1. AgCuF4 (P2_1/c): PET-MAD-S 1.6 (machine-learned potential) volume per atom 12.9 Å3/atom
2. W3Mo2 (C2/m): PBE volume per atom 16.0 Å3/atom
3. ZrTiNbN3 (Imm2): PBEsol volume per atom 10.6 Å3/atom
4. LiAgSnSb2 (P-4m2): WC volume per atom 27.0 Å3/atom
5. TaW3CN3 (P3m1): r2SCAN volume per atom 10.4 Å3/atom
6. Sn3Si5 (P1): PET-OMAD-S (machine-learned potential) volume per atom 24.9 Å3/atom
7. HfSn2SSe5 (Cm): PET-OMat-S+D3(BJ) (machine-learned potential) volume per atom 25.0 Å3/atom
8. Pb4Se3S (Pm-3m): PBE volume per atom 29.4 Å3/atom
9. GaLu2InO6 (R3): PBEsol volume per atom 12.1 Å3/atom
10. CrSi2-type tantalum digermanide: r2SCAN volume per atom 16.0 Å3/atom; vs observed: volume = 15.79 Å³/atom (diffraction)
11. BeCdSSe (R3m): PBEsol volume per atom 20.7 Å3/atom
12. Ge6SiC3 (Cm): GFN1-xTB (tight binding) volume per atom 16.5 Å3/atom
13. ilmenite-type cobalt titanate: SevenNet-0 (machine-learned potential) volume per atom 10.6 Å3/atom; vs observed: volume = 10.27 Å³/atom (diffraction)
14. RbLiS (P4/nmm): PET-MAD-S 1.6 (machine-learned potential) volume per atom 23.5 Å3/atom; vs observed: volume = 23.67 Å³/atom (diffraction)
15. Se5S4 (P1): PBE+D3(BJ) volume per atom 23.6 Å3/atom
16. Cs6KRbBr4I4 (C2/m): PBEsol volume per atom 48.3 Å3/atom
17. Sn2Si3Ge11 (Pm): SevenNet-l3i5 (machine-learned potential) volume per atom 24.5 Å3/atom
18. VCo3N (Pm-3m): MACE-MPA-0 (machine-learned potential) volume per atom 10.3 Å3/atom
19. MgZnLa4O8 (Cmmm): PBEsol volume per atom 13.4 Å3/atom
20. pyrite-type magnesium ditelluride: SevenNet-0 (machine-learned potential) volume per atom 30.1 Å3/atom; vs observed: volume = 28.89 Å³/atom (diffraction)
21. BaZrAl4Si4 (P2/m): PBE volume per atom 21.0 Å3/atom
22. AlBr3 (aluminum bromide) (C2/m): r2SCAN+rVV10 volume per atom 26.9 Å3/atom; vs observed: AlBr3 (P21/c): volume = 34.16 Å³/atom (293 K, diffraction)
23. bcc tungsten: LDA volume per atom 15.5 Å3/atom; vs observed: volume = 15.85 Å³/atom (298 K, diffraction)
24. ScAlO3 (scandium aluminate) (R3c): PBE volume per atom 10.0 Å3/atom; vs observed: ScAlO3 (Pnma): volume = 9.30 Å³/atom (diffraction)
25. Ge3SnSi2N8 (Pm): PBEsol+D3 volume per atom 12.4 Å3/atom
26. MnP-type nickel monosilicide (Pnma): PBEsol volume per atom 11.8 Å3/atom; vs observed: volume = 12.15 Å³/atom (diffraction)
27. TiMoN2 (P-3m1): LDA volume per atom 9.4 Å3/atom
28. Y2Al3SnSi (Cm): PBEsol volume per atom 20.4 Å3/atom
29. Nb6CN2 (P312): optB88-vdW volume per atom 13.8 Å3/atom
30. GaAlP2 (R3m): PET-MAD-S 1.6 (machine-learned potential) volume per atom 20.4 Å3/atom
31. IrO2 (iridium oxide) (P4_2/mnm): PET-MAD-S 1.6 (machine-learned potential) volume per atom 10.6 Å3/atom; vs observed: volume = 10.68 Å³/atom (diffraction)
32. Pb2ZrTiO6 (PZT 50/50) (R3m): r2SCAN+rVV10 volume per atom 13.4 Å3/atom